## MoTe4W (space group Cm, no. 8), two-dimensional (2D) nanosheet, 1-layer-thick film
HSE06 results
calculated bandgap: 1.49 eV

## VCrAs2 (space group Pmc21)
r2SCAN results
calculated bandgap: 0.00 eV

## fcc lanthanum metal (space group Fm-3m, no. 225), (001)-oriented surface, 5.1-Å-thick slab
PBE results
calculated bandgap: 0.00 eV
measured: bulk La (fcc, Fm-3m): band gap = 0 eV (a metal, no gap)

## BiHf3P2Ru3 (space group P-6, no. 174)
SCAN results
calculated bandgap: 0.00 eV

## Ge6S5Te, two-dimensional (2D) nanosheet
PW91 results
calculated bandgap: 1.18 eV

## C2K2Pt (space group P-3m1, no. 164)
HSE06@PBE results
calculated bandgap: 1.84 eV

## MoSe4W (space group Pmma, no. 51), two-dimensional (2D) nanosheet, 1-layer-thick film
LDA results
calculated bandgap: 1.51 eV
measured: Mo0.5W0.5Se2 (monolayer, P63/mmc): optical gap = 1.63 eV (monolayer, 12 K, photoluminescence)

## TiN (titanium(III) nitride) (space group P-6m2, no. 187), (11-20)-oriented surface, 8.6-Å-thick slab
PBEsol results
calculated bandgap: 0.00 eV
measured: bulk TiN (phase not stated): band gap = 0 eV (metallic, no gap)

## zinc-blende GaP (space group F-43m), (110) surface, 7.7 Å film
PW91 results
calculated bandgap: 1.34 eV
measured: bulk GaP (sphalerite, F-43m): band gap = 2.24 eV (298 K)

## LiNaNbO6Ta (space group Cm, no. 8)
HSE06 results
calculated bandgap: 5.11 eV

## MgZr (space group R-3m, no. 166), (11-20)-oriented surface, 10.6-Å-thick slab
r2SCAN results
calculated bandgap: 0.00 eV

## Al2BGa3P6 (space group Cm, no. 8)
PBE0@PBE results
calculated bandgap: 2.56 eV

## InN6Si2YZn2 (space group P1, no. 1)
PBE results
calculated bandgap: 1.89 eV

## GaIn3P4 (space group P-43m, no. 215)
HSE06@PBE results
calculated bandgap: 1.60 eV
measured: In0.75Ga0.25P (P63mc): band gap = 1.6 eV (nanostructure, 10 K, photoluminescence assigned to band-to-band emission)

## SnSi3 (space group R3m)
GLLB-SC results
calculated bandgap: 0.44 eV

## rock-salt rubidium hydride (space group Fm-3m, no. 225)
PBEsol results
calculated bandgap: 2.69 eV
measured: optical gap = 4.91 eV (at an unstated temperature, by optical transmission)

## CaO (burnt lime), (110)-oriented surface, 10.2-Å-thick slab
PBE0@PBE results
calculated bandgap: 4.34 eV
measured: bulk CaO (Fm-3m): band gap = 7.0 eV

## γ-CuBr (space group F-43m), (110) surface, 4.0 Å film
LDA results
calculated bandgap: 1.98 eV
measured: bulk CuBr (zinc blende, F-43m): band gap = 2.91 eV (300 K)

## NbO8TaVW (space group Imm2, no. 44), (100)-oriented surface, 10.0-Å-thick slab
PBE results
calculated bandgap: 0.00 eV

## Cd3F2Cl4 (space group I4/mmm)
PBEsol+D3(BJ) results
calculated bandgap: 2.50 eV

## chalcopyrite zinc germanium diphosphide, (110)-oriented surface, 5.8-Å-thick slab
HSE06@PBE results
calculated bandgap: 0.91 eV
measured: bulk ZnGeP2 (chalcopyrite, I-42d): band gap = 2.2 eV (298 K)

## CdCl2 (cadmium dichloride) (space group R-3m, no. 166), two-dimensional (2D) nanosheet, 1-layer-thick film
r2SCAN+D3(BJ) results
calculated bandgap: 4.60 eV
measured: bulk CdCl2 (R-3m): band gap = 6.4 eV (single crystal, near-normal-incidence reflectance)

## AlMgSi4 (space group P2/m, no. 10)
PBE results
calculated bandgap: 0.00 eV

## CdSnO3 (cadmium metastannate) (space group Pnma, no. 62), (001)-oriented surface, 5.6-Å-thick slab
LAK results
calculated bandgap: 1.29 eV
measured: bulk CdSnO3 (Pnma): band gap = 3.0 eV (powder)